[PBEsol] AgMnO2 in Cmcm, +3% biaxial strain in the (001) plane: calculated bandgap energy = 0.00 eV [measured: unstrained AgMnO2 (C2/m): band gap = 1.43 eV (powder, indirect optical transition)]
[PET-OMat-S (machine-learned potential)] Ga2AlAs3 in Imm2, +4.5% biaxial strain in the (001) plane (remark: without LO-TO splitting): highest optical phonon frequency at Γ = 319 cm^-1
[PBE] cuprokalininite (copper thiochromite), at 5 GPa: average DOS within approximately ±0.4 eV of the Fermi level = 0.393 states/eV per atom, spin polarization around the Fermi energy = 81.59 %, highest spin magnetic moment among all atomic sites = 2.657 Bohr magnetons
[PBEsol] Mg7Li in P-6m2, -1.5% biaxial strain in the (0001) plane: average DOS within approximately ±0.2 eV of the Fermi level = 0.389 states/eV per atom, ΔE vs. the undeformed cell = 3.134 meV atom⁻¹, mean in-plane stress σ_∥ (positive = tensile) = -1.282 GPa
[PBEsol] WO3 in Pm-3m, -0.75% biaxial strain in the (001) plane: ΔE vs. the undeformed cell = 3.400 meV atom⁻¹, mean in-plane stress σ_∥ (positive = tensile) = -5.420 GPa
[r2SCAN] WTiCN in P-3m1, +1.5% biaxial strain in the (0001) plane (remark: doubtful: it includes the strain energy of another functional's geometry): ΔE vs. the undeformed cell = -2.457 meV atom⁻¹
[r²SCAN+rVV10] SnTiPb2O6 in #107, at 6 GPa: average electron effective mass = 0.31 mₑ
[PBE] BeS in F-43m, on the lattice of BeSe (remark: without LO-TO splitting): highest optical phonon frequency at Γ = 423 cm^-1
[WC] BaTiO3 (BTO) in #20, +1% uniaxial strain along [001]: harmonic mean of the directional hole effective masses = 1.777 mₑ
[PBEsol] Mn2SbPSe6, 2D form (remark: not the ground state): average DOS within approximately ±0.2 eV of the Fermi level = 0.438 states/eV per atom, spin polarization around the Fermi energy = 45.01 %, highest spin magnetic moment among all atomic sites = 3.571 Bohr magnetons
[WC] β-gallium(III) oxide in #12 (remark: doubtful: the pseudopotential, basis or grid may have caused an error): formation enthalpy = -1.93 eV atom⁻¹ [measured: formation enthalpy = -260.3 kcal/mol (β, 298 K)]
[PBE] Nb2CN in #44, +1.5% biaxial strain in the (010) plane: lattice parameter a = 3.051 Å, unit-cell edge length b = 5.710 Å, lattice parameter c = 5.289 Å, density = 7.635 g cm⁻³, average nearest-neighbour interatomic distance = 2.245 Å, shortest C–neighbor distance in the first coordination shell = 2.255 Å